Simulation summary

Formula; Space group; Case; expt.; Functional; Result
LaBi₃Te₆; P2₁/m; -; -; r2SCAN+rVV10; V/N 35.6 Å^3/atom
PdSn₄; Ccce; -; -; r2SCAN+rVV10; magnetization M 0.00 μ_B/atom
orthorhombic BiMnO₃; -; -; BiMnO3 (C2/c): net moment = 0.78 μB/atom (at 5 K); r2SCAN+rVV10; magnetization M 0.80 μ_B/atom
V₃Zn₂N; P4₁32; -; -; r2SCAN; calculated VBM–CBM gap 0.00 eV
Sr₂La₂Cu₃FeO₁₀; Pbam; -; -; r2SCAN+U; bulk modulus B_0 143 GPa
chalcopyrite-type ZnSnP₂; -; temperature: 300, grain: 20, mass of: Sn, mass: 72.6; -; Boltzmann equation in r2SCAN, with Sn's mass set to 72.6; direction-averaged κ_L (20 nm grains, 300 K, r²SCAN phonon BTE, one element's mass changed) 4.62 W m-1 K-1
Sc₂PdAl(110); P4/mmm; -; -; r2SCAN; work function Φ 3.85 eV
Sc₂ZrN₃; Immm; -; -; PBEsol with the coupling to phonons; electronic heat capacity coefficient γ_el 3.56 mJ/(mol K²)
Cu4Mg2V6O21; P1; -; -; r2SCAN+U, with HSE06's ε∞; static k value 8.2
Ni₄(PO₄)₃; P2₁/c; -; -; r2SCAN+U; bulk modulus B_0 91 GPa
ZnSc₂Se₄ spinel; -; -; -; phonons at Γ and the response to a field (r2SCAN+rVV10); "ε_static as supplied to AMSET 16.2; ħω_po 33 meV"
CaRuO₄; Pbcn; -; -; r2SCAN; "modulus of rigidity (G) 22 GPa; tensile modulus 61 GPa"